First-principles data

Ca2AgGaF8 (Cmmm) | HSE06 | calculated band gap 4.5 eV
KSr3Br7 (Cmcm) | r2SCAN+rVV10 shifted to the HSE06 gap | refractive index at 589 nm (along a) 1.74 | refractive index at 589 nm (along b) 1.74 | refractive index at 589 nm (along c) 1.75
HfNi2Ir (P4/mmm) | r2SCAN | calculated band gap 0.0 eV
FeTiF6 (P-1) | r2SCAN+U | elastic constant (C24) -20.9 GPa | elastic constant (C25) 5.7 GPa | elastic constant (C26) 3.6 GPa | elastic constant (C34) -0.3 GPa | elastic constant (C35) 0.4 GPa | elastic constant (C36) -1.0 GPa
TaCrP (Pnma) | r2SCAN | states at the Fermi level 0.38 per eV per atom
KPtF6 (R-3) | r2SCAN | interband ε2 (3 eV) 1.1 | interband ε2 (5 eV) 0.00
PtCu3 (Pm-3m) | r2SCAN | energy of formation -0.2 eV/atom; vs observed: formation enthalpy = -43.19 kJ/mol (powder, direct synthesis calorimetry)
C2H3K2O5P (P21/c) | r2SCAN+rVV10 | energy of formation -1.5 eV/atom
Sc6Pd5Ag (Immm) | r2SCAN | mean Bader basin volume (Sc) 11.1 Å³ | mean Bader basin volume (Pd) 25.5 Å³ | mean Bader basin volume (Ag) 24.4 Å³
AsSe2 (C2/m) | r2SCAN+rVV10 | hole mass (along b) 0.14 m_e | hole mass (along a) 0.25 m_e | hole mass (normal to the ab plane) 24 m_e
C17H20ClN (P21) | r2SCAN+rVV10 | quadrupole coupling size (Cl) 64.3 MHz | highest NQR line (Cl) 32.2 MHz
K2BaSbH (P4/mmm) | HSE06 | calculated band gap 1.1 eV
InAsSe (Pnma) | r2SCAN+rVV10 | field gradient Vzz (In) -15.3 ×10²¹ V/m² | field gradient's asymmetry (In) 0.67 | quadrupole coupling size (In) 286 MHz | highest NQR line (In) 45.8 MHz | field gradient Vzz (As) -11.6 ×10²¹ V/m² | field gradient's asymmetry (As) 0.87
LiBaMnO3 (Cmcm) | r2SCAN+U | electron mass (along c) 0.89 m_e | electron mass (along a) 1.7 m_e
CsYP4O12 (P21/c) | r2SCAN | distance to the next valence band 0.00 eV
Ni2RhTe2 (P21/m) | HSE06 | calculated band gap with spin-orbit coupling 0.00 eV
AgScSeS (R3m) | r2SCAN | mean electron mass 0.78 m_e
K3Mn4F12 (Im-3m) | r2SCAN+U | states at the Fermi level 0.15 per eV per atom
Na3NiIn2O6 (C2/m) | r2SCAN+U | field gradient Vzz (Ni) 6.39 ×10²¹ V/m² | field gradient's asymmetry (Ni) 0.12 | quadrupole coupling size (Ni) 25.0 MHz | highest NQR line (Ni) 12.6 MHz | field gradient Vzz (In) 6.15 ×10²¹ V/m² | field gradient's asymmetry (In) 0.81
Zr4Ge2CN (P-3m1) | r2SCAN | interband ε2 (3 eV) 14 | interband ε2 (5 eV) 7.5
zinc-blende BePo | r2SCAN | electron density of states mass 0.93 m_e | effective density of conduction states at 300 K 2.3e+19 per cm³ | distance to the next conduction band 0.87 eV | hole mass 0.37 m_e | hole density of states mass 1.2 m_e | effective density of valence states at 300 K 3.4e+19 per cm³
Rb2Cr4O13 (P21/c) | r2SCAN | mean electron mass 21.00 m_e
Y2Rh3Al (R-3m) | r2SCAN | energy of formation -0.9 eV/atom
CaMgAuAl (Cmc21) | r2SCAN | permittivity at 633 nm (ε1) -0.74 | permittivity at 633 nm (ε2) 16
Na3Pt9B5 (Cmcm) | r2SCAN | electrons per atom (filled shells, Pt 5d) 8.9 | band centre from the Fermi level (filled shells, Pt 5d) -4.10 eV | electrons per atom (filled shells, B 2p) 2.6 | band centre from the Fermi level (filled shells, B 2p) -5.23 eV
CrTa2O5N (Pmn21) | r2SCAN+U | nearest neighbours (Ta–N) 1.93 Å | nearest neighbours (Ta–O) 1.97 Å | nearest neighbours (Cr–N) 2.00 Å
La7CoPt4 (Cm) | r2SCAN | calculated band gap with spin-orbit coupling 0.00 eV
Pt3Zn2Ga (P-3m1) | r2SCAN | reflectance (450 nm) 38 % | reflectance (550 nm) 49 % | reflectance (633 nm) 61 % | reflectance (650 nm) 63 %
Ca2Pt (P-62m) | r2SCAN | calculated band gap 0.0 eV
LaRh3 (P63/mmc) | r2SCAN | resistivity times mean free path along worst axis 16.3 ×10⁻¹⁶ Ω m²
SrRhAsF (P4/nmm) | r2SCAN | volume 18 Å³/atom
YRhAl (Pnma) | r2SCAN | reflectance (450 nm) 55 % | reflectance (550 nm) 53 % | reflectance (633 nm) 51 % | reflectance (650 nm) 54 %